Computed values

Calculations on MoO2-type TcO₂ with PBEsol yield a calculated energy band gap of 0.0 eV.

With PBEsol, we obtain for Au2 O4 Zn1 (space group I4₁/amd, No. 141) an E_form of -0.5 eV atom⁻¹.

When FeAsS (P21/c) is measured, the volume is 14.62 Å³/atom (diffraction). With PET-OMAD-S (machine-learned potential), we obtain for arsenopyrite (FeAsS) a V/N of 14 Å³ per atom.

With PBE, we obtain for Co1 Fe1 Ni1 Pt1 (space group Pmmm, No. 47) a V/N of 12 Å³ per atom.

With PBEsol, we obtain for As2 S3 Y4 (space group P6̄m2, No. 187) a GH of 32.11 GPa, a Young's modulus E in the Hill approximation of 83.49 GPa, a c11 of 116.7 GPa, a c12 of 61.34 GPa, a c13 of 34.33 GPa and a c33 of 133.5 GPa.

Calculations on ordered Sn₀.₄Si₀.₆C (space group R3m, No. 160) with PBEsol yield a CBM effective mass of 0.33 m_0.

With PBEsol, we obtain for a 2D sheet of ordered Hf₀.₅Zr₀.₅S₂ an electron affinity of 5.3 eV.

With SevenNet-0 (machine-learned potential), we obtain for Ga1 N1 (+3.6% biaxial strain in the (0001) plane, other dimensions held) a frequency of the lowest Γ-point optical mode (negative values denote imaginary frequencies) of 137.3 cm-1.

With PW91, we obtain for Cr1 O4 Ti1 (space group Pmn2₁, No. 31) an average DOS within approximately ±0.4 eV of the Fermi level of 0.200 states/eV per atom, a spin polarization P close to the Fermi level of 99.44 % and a maximum local spin moment of 1.994 Bohr magnetons.

With r2SCAN, we obtain for Co1 Ni1 Si1 (space group Amm2, No. 38) a total magnetic moment per atom of 0.3 μB per atom.

With PBEsol, we obtain for Ba2ZrSnO6 (space group P4/mmm) (+0.5% uniaxial strain along [100]) a strain energy per atom of 0.240 meV per atom and a uniaxial stress (tension positive) of 1.298 GPa.

Calculations on Ge6 Si5 Sn1 (space group Cm, No. 8) (-1.2% uniaxial strain along [100]) with PET-OMAD-S (machine-learned potential) yield a V/N of 22 Å³ per atom.

With PBEsol, we obtain for Zn2GaIn3O8 (space group Cm) (remark: doubtful: it includes the strain energy of another functional's geometry) an E_form of -1.6 eV atom⁻¹.

With LDA, we obtain for ordered Ta₀.₅Nb₀.₅P (space group Imm2, No. 44) a bulk modulus K of 218 GPa.

With optB88-vdW, we obtain for As1 Se4 V1 (space group P6̄m2, No. 187) a calculated energy band gap of 0.0 eV.

With PBEsol, we obtain for InGa2ScN4 (space group P3m1) (+0.5% uniaxial strain along [0001]) a V/N of 13 Å³ per atom.

With GFN1-xTB (tight binding), we obtain for GeSi4C5 (space group I-4) a c13 of 134.9 GPa, a c33 of 318.1 GPa, a c44 of 168.7 GPa, a Poisson's ratio from the Hill-averaged bulk and shear moduli of 0.225, a Vickers hardness HV from an empirical formula of 19.94 GPa and a vL (polycrystal) of 10.24 km s⁻¹.

Calculations on Hf1 Nb3 O8 (space group Immm, No. 71) with PW91 yield an average DOS within approximately ±0.4 eV of the Fermi level of 0.490 states/eV per atom.

Calculations on Pb3ZrTi2O9 (space group P-3m1) with RPBE (remark: doubtful: it includes the strain energy of another functional's geometry) yield an E_form of -2.2 eV atom⁻¹.

With PBE, we obtain for Ge1 O4 Ti1 (space group Pmn2₁, No. 31) an E_form of -2.3 eV atom⁻¹.

Calculations on ordered InP₀.₂₅As₀.₇₅ (space group Pmm2, No. 25) (-2.4% biaxial strain in the (001) plane) with PBEsol yield an a-axis length of 4.168 angstrom, a b of 8.348 angstrom, a cell length c of 6.187 angstrom, a ρ of 5.515 g/cm^3, an average distance from each atom to its closest neighbor of 2.577 angstrom and a shortest As–X distance (X in the first shell) of 2.608 angstrom.

With r2SCAN, we obtain for C1 Ga1 Ge1 Ta1 (space group P3m1, No. 156) (at 1.5 GPa) an average DOS within approximately ±0.2 eV of the Fermi level of 0.352 states/eV per atom.

As measured, unstrained CdS (F-43m) has a volume of 24.81 Å³/atom (diffraction). Calculations on cubic CdS (space group F4̄3m, No. 216) (-1.5% biaxial strain in the (001) plane) with r2SCAN+D3(BJ) yield a V/N of 25 Å³ per atom.

With PBE, we obtain for Al1 Ga2 N2 Sb1 (space group P3m1, No. 156) a V/N of 17 Å³ per atom.

Calculations on Hf1 O10 Y4 Zr1 (space group Amm2, No. 38) with SevenNet-0 (machine-learned potential) yield a bulk modulus K of 141 GPa.

Calculations on Mo1 O5 Zr1 (space group Pm, No. 6) (+1% biaxial strain in the (010) plane, other dimensions held) with revPBE yield a calculated energy band gap of 0.9 eV.

With PBEsol, we obtain for Be2 Ga2 Sc1 Ta1 (space group P3̄m1, No. 164) (at 4 GPa) a ρ of 7.705 g/cm^3 and an average distance from each atom to its closest neighbor of 2.424 angstrom.

With WC, we obtain for Fe3 Te3 Tl1 (space group P6₃/m, No. 176) (remark: doubtful: it includes the strain energy of another functional's geometry) an E_form of -0.1 eV atom⁻¹.

Calculations on Hg1 Mg2 S1 Te2 (space group P3m1, No. 156) with r2SCAN0 yield a calculated energy band gap of 2.4 eV.

With r2SCAN, we obtain for MgCdZnO3 (space group P3m1) (+1% biaxial strain in the (0001) plane) a frequency of the lowest Γ-point optical mode (negative values denote imaginary frequencies) of 32.10 cm-1.

With LDA, we obtain for Cd3 O8 Sn3 Zn2 (space group P4mm, No. 99) (remark: doubtful: it includes the strain energy of another functional's geometry) an E_form of -1.1 eV atom⁻¹.

Experiment gives ZnSO4 (Pnma) a = 8.58, b = 6.73, c = 4.77 Å (diffraction, on the paper's own axes). Calculations on alpha-ZnSO₄ with PBEsol yield a b of 6.678 angstrom, an average distance from each atom to its closest neighbor of 1.567 angstrom, a shortest S–X distance (X in the first shell) of 1.474 angstrom and a longest S–X distance (X = first-shell neighbor) of 1.516 angstrom.